Calculated properties

| formula | symmetry | functional | remark | bulk modulus K [GPa] | observed |
|---|---|---|---|---|---|
| PtPdSi2 | P21/m, No. 11 | SevenNet-l3i5 (machine-learned potential) | - | 147 | - |
| collapsed tetragonal LaFe2As2 | - | PBEsol | - | 115 | - |
| Ni | Fm-3m, No. 225 | PBEsol | - | 230 | bulk modulus 177.3 GPa (fcc) |
| PbSi5N8 | R-3m | GFN1-xTB (tight binding) | - | 210 | - |
| TaHfSe4 | P-6m2 | PBE+D3(BJ) | - | 46 | - |
| MnFe2Ni9 | Cmmm, No. 65 | MEAM (force field) | - | 183 | - |
| CaZrO2Se | P4/mmm, No. 123 | PBEsol | - | 110 | - |
| GaBP2 | P3m1, No. 156 | PW91 | - | 104 | - |
| antiperovskite Cr3GaN | Pm-3m, No. 221 | MACE-MPA-0 (machine-learned potential) | - | 211 | - |
| Ag3Zn3Ga2 | Pmm2, No. 25 | PET-OMat-S (machine-learned potential) | - | 71 | - |
| LaAlO3 | Imma | SevenNet-0 (machine-learned potential) | - | 176 | LaAlO3 (R-3c): bulk modulus 190 GPa |
| Sn3S2Se | P-3m1, No. 164 | PET-OMat-S (machine-learned potential) | - | 53 | - |
| Fe3Co2Ni | P4/mmm, No. 123 | MACE-MPA-0 (machine-learned potential) | - | 191 | - |
| CoPd2NiGe4 | Pm, No. 6 | SevenNet-0 (machine-learned potential) | doubtful: it relaxed to a cell whose proportions differ from the given one's by over 8% | 96 | - |
| Cs4AlNbBr12 | R-3m, No. 166 | SevenNet-l3i5 (machine-learned potential) | - | 7 | - |
| Heusler VMn2Al | Fm-3m, No. 225 | PBEsol | doubtful | 207 | - |